cubic CaO (Pm-3m, No. 221), (310) face; r²SCAN (remark: perhaps lowered by a distortion); specific surface energy: 0.60 J/m2 [lab value: CaO (Fm-3m): mean surface energy = 1.37 J/m² (powder, 296 K, surface enthalpy from heat of solution, heat of dissolution)]
hexagonal Sc2O2S (P6_3/mmc, No. 194), (10-10) face; r²SCAN+rVV10; specific surface energy: 1.13 J/m2
tetragonal RbMg4P3 (P4/mmm, No. 123); r²SCAN+rVV10; r2SCAN-BTE phonon thermal conductivity at 300 K, maximised over all directions: 4.05 W/m-K
orthorhombic ReNi2 (Immm, No. 71); r²SCAN; heat of formation: 0.01 eV atom⁻¹
ZnMoO2 (C2/m); HSE06; V/N: 11.5 Å³/atom
In7GaO12 (C2/c); r²SCAN; compression modulus: 172 GPa
hexagonal CsErO2 (P6_3/mmc, No. 194); PBEsol, with HSE06's band energies; weighted electron mobility μ(m*_DOS/m_e)^(3/2): 63 cm²/(V s); mobility of electrons along the unique axis c of a uniaxial crystal: 33 cm²/(V s)
CdZnTe2 (I-42d); HSEsol; theoretical direct gap E_g^dir: 1.81 eV; theoretical band gap with SOC: 1.51 eV; D_calc: 5.84 g/cm³; energy above the lowest-energy combination of other phases: 3 meV atom⁻¹
orthorhombic CaRh2O4 (Pnma, No. 62); r²SCAN; D_calc: 6.79 g/cm³; energy above the lowest-energy combination of other phases: -45 meV atom⁻¹; cohesive energy of the solid: 5.14 eV atom⁻¹
rhombohedral CuFeO3 (R-3, No. 148), temperature: 300; HSE06 (remark: without scattering by spins); lattice thermal conductivity along the most conductive direction at 300 K from the Boltzmann transport equation with HSE06: 15.03 W/m-K; average isotopically pure lattice thermal conductivity at 300 K (BTE, HSE06): 14.89 W/m-K; κ_L along a at 300 K (HSE06, BTE): 14.70 W/m-K; HSE06-BTE κ_l ∥ b at 300 K: 14.70 W/m-K; c-axis κ_l at T = 300 K obtained by solving the BTE at the HSE06 level: 15.03 W/m-K
monoclinic LaLu3S6 (P2_1/m, No. 11); r²SCAN; D_calc: 6.20 g/cm³; energy above the lowest-energy combination of other phases: -2 meV atom⁻¹; cohesive energy of the solid: 5.85 eV atom⁻¹
Li5AlO4 (Pmmn); r²SCAN; κ_lat along the a axis at 300 K from the phonon Boltzmann equation in r2SCAN: 10.39 W/m-K; r2SCAN lattice thermal conductivity κ_L in the b direction at 300 K from the phonon Boltzmann equation: 7.70 W/m-K; lattice contribution to the c-axis thermal conductivity at 300 K from Boltzmann transport theory at the r2SCAN level: 9.12 W/m-K; phonon MFP at 50% of cumulative κ_L at 300 K from the Boltzmann transport equation with r2SCAN: 25.3 nm; mean κ_lat at 300 K with no phonon–isotope scattering (r2SCAN phonon BTE): 9.15 W/m-K; r2SCAN BTE 4ph share of heat-carrying phonon scattering at T = 300 K: 5.5 %
orthorhombic BaCu (Cmcm, No. 63); r²SCAN+rVV10; charge-current spin polarization P_j (majority spin positive): 0.00 %; r.m.s. velocity on the Fermi surface: 4.66 10⁵ m/s; smallest principal value of the plasma frequency tensor: 3.14 eV; resistivity × mean free path (ρλ): 20.8 10⁻¹⁶ Ω m²; best-axis ρλ product: 17.6 10⁻¹⁶ Ω m²; highest ρλ among the transport axes: 23.4 10⁻¹⁶ Ω m²
YIr3 (R-3m), (10-10) surface; r²SCAN; specific surface energy: 2.15 J/m2
La3Cu2Sn2 (Immm); r²SCAN+rVV10; D_calc: 6.82 g/cm³; energy above the lowest-energy combination of other phases: 61 meV atom⁻¹; cohesive energy of the solid: 4.59 eV atom⁻¹; density of states at the Fermi level: 0.56 per eV per atom
Zr8O3N (P2/m), (001) surface; r²SCAN; specific surface energy: 1.86 J/m2
orthorhombic CaNi3Zn2 (Cmmm, No. 65); r²SCAN+rVV10; compression modulus: 117 GPa
forsterite (Mg2SiO4) (Pnma); r²SCANh; theoretical direct gap E_g^dir: 6.62 eV; D_calc: 3.25 g/cm³; energy above the lowest-energy combination of other phases: -27 meV atom⁻¹ [lab value: band gap = 8.7 eV (forsterite, 300 K, normal-incidence specular reflectance), density = 3.21 g/cm³ (orthorhombic, 298 K)]
orthorhombic Zr3GaC (Cmcm, No. 63); r²SCAN; charge-current spin polarization P_j (majority spin positive): 0.00 %; smallest principal value of the plasma frequency tensor: 2.49 eV; plasma frequency maximized over polarization directions: 5.39 eV; resistivity × mean free path (ρλ): 14.6 10⁻¹⁶ Ω m²; best-axis ρλ product: 7.9 10⁻¹⁶ Ω m²; highest ρλ among the transport axes: 29.3 10⁻¹⁶ Ω m²
In6TeO12 (R-3); r²SCAN; κ_lat along the a axis at 300 K from the phonon Boltzmann equation in r2SCAN: 4.56 W/m-K; r2SCAN lattice thermal conductivity κ_L in the b direction at 300 K from the phonon Boltzmann equation: 4.56 W/m-K; lattice contribution to the c-axis thermal conductivity at 300 K from Boltzmann transport theory at the r2SCAN level: 6.09 W/m-K; phonon MFP at 50% of cumulative κ_L at 300 K from the Boltzmann transport equation with r2SCAN: 65.7 nm; mean κ_lat at 300 K with no phonon–isotope scattering (r2SCAN phonon BTE): 5.08 W/m-K; r2SCAN BTE 4ph share of heat-carrying phonon scattering at T = 300 K: 15.5 %
Ga4Cr2O9 (P-3c1); r²SCAN; net magnetization: 0.00 Bohr magnetons per atom
α-Ti; r²SCAN; net magnetization: 0.00 Bohr magnetons per atom
orthorhombic NbI2Cl2 (Immm, No. 71); r²SCAN+rVV10; r2SCAN-BTE phonon thermal conductivity at 300 K, maximised over all directions: 4.22 W/m-K
tetragonal LiMg6Rh2 (P4_2/mnm, No. 136); r²SCAN; D_calc: 3.87 g/cm³; energy above the lowest-energy combination of other phases: 19 meV atom⁻¹; cohesive energy of the solid: 2.83 eV atom⁻¹; density of states at the Fermi level: 0.38 per eV per atom
Fe8Si (I4/mmm); r²SCAN; attenuation length at a wavelength of 30.4 nm from time-dependent DFT: 21.8 nm; attenuation length at a wavelength of 58.4 nm from time-dependent DFT: 9.0 nm; TDDFT reflectance at 30.4 nm: 0.62 %; TDDFT reflectance at 58.4 nm: 12.5 %
LaY3Mn4Si4 (P4mm); r²SCAN; compression modulus: 79 GPa
tetragonal Hf2Si (I4/mcm, No. 140), (110) face; r²SCAN; specific surface energy: 2.66 J/m2
Sr3SiO (Pnma); PBE0; theoretical band-gap energy: 1.33 eV [lab value: band gap = 0.84 eV (powder, diffuse reflectance)]
orthorhombic ZrGeTe3 (Pnma, No. 62); r²SCAN+rVV10; net magnetization: 0.00 Bohr magnetons per atom
Ni2Se (P4/nmm); G₀W₀@r²SCAN; hot-electron lifetime at 2 eV (G0W0): 6.8 fs; G0W0 electron inelastic mean free path at 2 eV: 4.4 nm; G0W0 electron inelastic mean free path at 5 eV: 1.3 nm; quasihole lifetime at 2 eV from one-shot GW: 1.2 fs; inelastic mean free path (IMFP) of 2 eV holes from G₀W₀: 0.1 nm
Th3P4-type Nd3Te4; r²SCAN, at 300 K with vibrations; vibrationally corrected r²SCAN volume at 300 K: 31.83 Å³/atom [lab value: volume = 29.95 Å³/atom (diffraction)]
trigonal Sc4Cr2O9 (P-3c1, No. 165), temperature: 300; r²SCAN (remark: without scattering by spins); r2SCAN-BTE phonon thermal conductivity at 300 K, maximised over all directions: 14.04 W/m-K; mean κ_lat at 300 K with no phonon–isotope scattering (r2SCAN phonon BTE): 13.78 W/m-K; κ_lat along the a axis at 300 K from the phonon Boltzmann equation in r2SCAN: 13.49 W/m-K; r2SCAN lattice thermal conductivity κ_L in the b direction at 300 K from the phonon Boltzmann equation: 13.49 W/m-K; lattice contribution to the c-axis thermal conductivity at 300 K from Boltzmann transport theory at the r2SCAN level: 14.04 W/m-K